{"compound": "BiHf7Si7BO32", "space_group": "P-42m", "method": "r2SCAN+rVV10", "theoretical band-gap energy [eV]": 1.70}
{"compound": "YAg₇Al₆O₁₄", "space_group": "R-3", "method": "HSE06", "theoretical band-gap energy [eV]": 2.83}
{"compound": "BaSnO₃ (barium tin oxide)", "space_group": "R-3", "method": "HSE06", "theoretical band-gap energy [eV]": 4.41, "lab value": "BaSnO3 (perovskite, Pm-3m): band gap = 3.1 eV"}
{"compound": "Li₂Mg₃Al₂Te₂Se₅", "space_group": "P-3m1", "method": "HSE06", "theoretical band-gap energy [eV]": 1.72}
{"compound": "Mg2InTaO6", "space_group": "R3", "method": "HSE06", "theoretical band-gap energy [eV]": 5.53}
{"compound": "CaZn₇Co₁₅GaS₃₂", "space_group": "R3m", "method": "r²SCAN", "theoretical band-gap energy [eV]": 0.40}
{"compound": "CaScBO4", "space_group": "Pnma", "method": "HSE06", "theoretical band-gap energy [eV]": 6.02}
{"compound": "NaSr3O3F", "space_group": "I-43m", "method": "PBEsol", "theoretical band-gap energy [eV]": 3.35}
{"compound": "HgGaF₅", "space_group": "C2/c", "method": "DD-RSH-CAM with spin-orbit coupling", "theoretical band-gap energy [eV]": 7.63}
{"compound": "Ba₃Nb₂O₇(O₂)", "space_group": "Cm", "method": "HSE06", "theoretical band-gap energy [eV]": 5.70}
{"compound": "1T-niobium ditelluride", "method": "r2SCAN+D4", "theoretical band-gap energy [eV]": 0.00, "lab value": "NbTe2 (C2/m): band gap = 0 eV (a metal, no gap)"}
{"compound": "Ca₁₅PoS₁₄", "space_group": "P-3m1", "method": "HSE06", "theoretical band-gap energy [eV]": 0.94}
{"compound": "LaMgCo₄", "space_group": "F-43m", "method": "r²SCAN", "theoretical band-gap energy [eV]": 0.00}
{"compound": "cubic BaZrO3", "space_group": "Pm-3m", "method": "HSE06", "theoretical band-gap energy [eV]": 4.72, "lab value": "band gap = 5.3 eV (cubic perovskite)"}
{"compound": "K₂Ba₂MgHf₂O₅F₆", "space_group": "P4/nmm", "method": "r2SCAN+rVV10", "theoretical band-gap energy [eV]": 4.15}
{"compound": "NiMnF₈", "space_group": "Imm2", "method": "HSE06", "theoretical band-gap energy [eV]": 2.73}
{"compound": "MgHfPtZn", "space_group": "F-43m", "method": "HSE06", "theoretical band-gap energy [eV]": 0.54}
{"compound": "CdZn₇P₁₆", "space_group": "C2", "method": "HSE06", "theoretical band-gap energy [eV]": 2.04}
{"compound": "Si7C7H9", "space_group": "Cm", "method": "DD-r2SCANH", "theoretical band-gap energy [eV]": 4.45}
{"compound": "Rb₂Zn₂HfS₅", "space_group": "Cmcm", "method": "r²SCAN", "theoretical band-gap energy [eV]": 1.13}
{"compound": "Cs4PbSnGe2", "space_group": "I-4", "method": "r2SCAN+rVV10", "theoretical band-gap energy [eV]": 0.93}
{"compound": "AlGeAsO₆", "space_group": "P4₂nm", "system": "start: HSE06", "method": "G0W0@HSE06 with spin-orbit coupling", "theoretical band-gap energy [eV]": 5.35}
{"compound": "HgBeTe₂", "space_group": "I-42d", "method": "G0W0 with spin-orbit coupling", "theoretical band-gap energy [eV]": 1.78}
{"compound": "InGaN₂", "space_group": "P-4m2", "method": "HSE06", "theoretical band-gap energy [eV]": 1.20, "lab value": "In0.5Ga0.5N (alloy, wurtzite, P63mc): band gap = 1.75 eV (film, 295 K, optical absorption)"}